Calculated properties

PET-OMat-S (machine-learned potential) gives titanium niobium nitride (Ti2Nb2N3) in I4/mmm a volume of 11.5 Å³/atom.
r2SCAN meta-GGA gives As2CdSi in P-4m2 a volume of 24.0 Å³/atom.
r2SCAN meta-GGA predicts that Ti2Nb2Ru intermetallic in R-3m has a volume of 16.4 Å³/atom.
PBEsol+D3(BJ) predicts that Ga2Se3 in I41md (-1.2% biaxial strain in the (001) plane) has a volume of 25.6 Å³/atom. Experimentally, unstrained Ga2Se3 (Cc) has a volume of 24.56 Å³/atom (diffraction).
HSE06 hybrid DFT gives lanthanum palladium gallium silicide (LaPdGa2Si) in I4mm a volume of 19.4 Å³/atom.
AM05 predicts that LaCu2Ga3 intermetallic in P6/mmm (under biaxial strain of +1.6% in the (10-10) plane) has a volume of 17.2 Å³/atom.
r²SCAN+rVV10 gives Hf2Al intermetallic in I4/mcm a volume of 20.0 Å³/atom.
PET-OMat-S (machine-learned potential) gives titanium gallium silicide (TiGaSi) in Cmcm (under an applied pressure of 9 GPa) a volume of 14.2 Å³/atom.
r²SCAN+D3(BJ) predicts that SnPt2S2Te3Se in Cm has a volume of 24.6 Å³/atom.
PET-OMAD-S+D3(BJ) (machine-learned potential) gives γ′-GaSe in R-3m (at 2 GPa) a volume of 22.0 Å³/atom. Measurements on GaSe (P63/mmc) at ambient pressure find a volume of 24.13 Å³/atom (diffraction).
PET-MAD-S 1.6 (machine-learned potential) predicts that Nb3V2 in Fmmm has a volume of 16.4 Å³/atom.
vdW-DF3-opt2 predicts that As2Cl2Hg3 in P-1 has a volume of 28.7 Å³/atom.
r²SCAN+D3(BJ)-ATM+SOC predicts that thallium mercury rhodium iodide (TlHgRhI6) in P312 has a volume of 38.5 Å³/atom.
r²SCAN+rVV10 predicts that tin manganese sulfide (SnMn2S6) in P-3m1 has a volume of 19.9 Å³/atom.
SevenNet-l3i5+D3(BJ) (machine-learned potential) predicts that bismuth gallium oxide (BiGaO3) in Pmc2_1 has a volume of 13.0 Å³/atom.
HSEsol predicts that MgY2In in Immm has a volume of 25.7 Å³/atom.